* Sc4Ag4AlGa3 (space group Imm2): GGA-PBEsol calculated band gap 0.00 eV
* RbMg2BO3Br2 (space group R32): PBEsol0 calculated band gap 6.35 eV
* Mg2SnGeAs4 (space group I-4, no. 82): r²SCAN calculated band gap 1.10 eV
* Mg3CdTe4 (space group P-43m), at 1 GPa: HSE calculated band gap 2.80 eV [observed: Mg3CdTe4 (alloy, F-43m): band gap 2.8 eV (film)]
* MgGa2HfO6 (space group R3, no. 146): DFT-LDA calculated band gap 3.64 eV
* HfO2 (space group C2/m): HSE calculated band gap 6.22 eV [observed: HfO2 (phase not stated): band gap 5.8 eV (approximate)]
* SrGaAlS4 (space group P4/nbm), on the lattice of BaGaAlS4: HSE calculated band gap 3.91 eV
* Ca3HgZn2Te6 (space group P3m1): rSCAN calculated band gap 0.94 eV
* ZrPtIn (space group P63/mmc, no. 194): MS0 calculated band gap 0.00 eV
* vacancy-ordered double perovskite Cs2ZrBr6: SCAN calculated band gap 3.16 eV [observed: Cs2ZrBr6 (Fm-3m): optical gap 3.76 eV (nanostructure, UV-visible absorption onset)]
* zinc-blende CdS, +1% uniaxial deformation along [001]: HSE calculated band gap 1.89 eV [observed: unstrained CdS (sphalerite, F-43m): band gap 2.42 eV (298 K)]
* BiFeO3 (space group Pm, no. 6): r²SCAN+SOC (remark: not the ground state) calculated band gap 0.89 eV
* Mg2ZnCdS4 (space group I-4, no. 82): HSE calculated band gap 3.54 eV
* M'-type YTaO4: GGA-PBEsol calculated band gap 4.03 eV [observed: optical gap 5.1 eV (at an unstated temperature, from absorption and luminescence, on a powder)]
* KSrP (space group F-43m, no. 216): vdW-DF2 calculated band gap 1.08 eV
* MnZnSn2O6 (space group R3, no. 146): BEEF-vdW calculated band gap 0.00 eV
* LiScAuGa (space group F-43m, no. 216), constrained to the LiScAuAl lattice: AM05 calculated band gap 0.39 eV
* AlNbO4 (space group F-43m, no. 216), at 8 gigapascals: HSE calculated band gap 6.66 eV
* Pb4CdTe5 (space group R-3m, no. 166): GW (G0W0@PBE) calculated band gap 0.61 eV
* ScZn5 (space group F-43m, no. 216): HISS calculated band gap 0.00 eV
* Si7C (space group P-4m2), +1% biaxial strain in the (001) plane: M06-SX (remark: doubtful) calculated band gap 0.27 eV
* Sr2CuO3 (space group Immm, no. 71), under biaxial strain of +1% in the (010) plane: GGA-PBEsol calculated band gap 0.00 eV [observed: unstrained Sr2CuO3 (single-chain cuprate, Immm): band gap 1.5 eV]
* Al8N5P3 (space group P3m1, no. 156), constrained to the Ga8N5P3 lattice: HSE calculated band gap 0.00 eV
* CaScRh2 (space group P4/mmm, no. 123): HSE03+SOC calculated band gap 0.00 eV